Formula  Symmetry  Case  experimental value  Functional  Remark  Highest zone-center phonon [cm⁻¹]
Sn5Se4Te  I4/mmm, #139  -  -  PET-MAD-S 1.6 (machine-learned potential)  without LO-TO splitting  141
PdAuNiSn2  P3m1, #156  -0.5% biaxial strain parallel to (10-10)  -  HSE  without LO-TO splitting  210
Fr2SnCl4  I4/mmm, #139  -  -  BLYP+SOC  without LO-TO splitting  166
AgCoPd2As2  P-4m2, #115  -  -  GGA-PBEsol  without LO-TO splitting  231
HfTiNbGa  P4mm  -  -  GGA-PBEsol  without LO-TO splitting  249
LaCu2Al3  P6/mmm, #191  -  -  r²SCAN  without LO-TO splitting  412
zincblende AlAs  F-43m, #216  -  highest zone-centre phonon 363 cm⁻¹ (zinc blende, Raman)  GGA-PBEsol  without LO-TO splitting  353
alpha-Ti  P63/mmc, #194  +4.5% shear, axes [11-20] and [1-100]  -  r²SCAN  doubtful: differences from other cells or methods may come from unequal k-meshes, smearings or other settings; without LO-TO splitting  165
Al  R-3m  -  -  PET-OMat-S (machine-learned potential)  without LO-TO splitting  421
ZnSb2Se  R3m, #160  in the ZnSb2Te lattice  -  PBEsol+D3  without LO-TO splitting  211
CaCu  Cmcm, #63  in the SrCu lattice  -  HSE  without LO-TO splitting  149
Pd2AgGa  P4/mmm, #123  -  -  GGA-PBEsol  without LO-TO splitting  223
Ba2ZrTiN4  P4mm  +1.2% biaxial strain in the (001) plane  -  LDA  without LO-TO splitting  787
BaAg2Si2  I4/mmm  -1% biaxial strain in the (110) plane  -  r²SCAN  without LO-TO splitting  369
Zn2Ge  Fm-3m  -  -  r²SCAN  without LO-TO splitting  163
V4Cr  R-3m, #166  -  -  r²SCAN  without LO-TO splitting  280
PbZn3S2Te2  R3m, #160  in the CdZn3S2Te2 lattice  -  PET-OMat-S (machine-learned potential)  without LO-TO splitting  317
CsRb3I8  Cm, #8  -  -  r²SCAN  without LO-TO splitting  150
Si5C3  R3m, #160  uniaxial strain ε = +2% along [0001]  -  Tersoff (force field)  without LO-TO splitting  1143
CrF6  R-3, #148  under 1 GPa pressure  -  r²SCAN+rVV10  without LO-TO splitting  724
AlGa2PO7  Cm, #8  -  -  GGA-PBEsol  without LO-TO splitting  1137
Mg2ScPd3  P4/mmm, #123  -  -  HSE  without LO-TO splitting  313
PbB2HfS6  R-3, #148  -  -  HSE  without LO-TO splitting  839
BeZnSe2  P3m1, #156  uniaxial strain ε = -3% along [0001]  -  GGA-PBEsol  without LO-TO splitting  526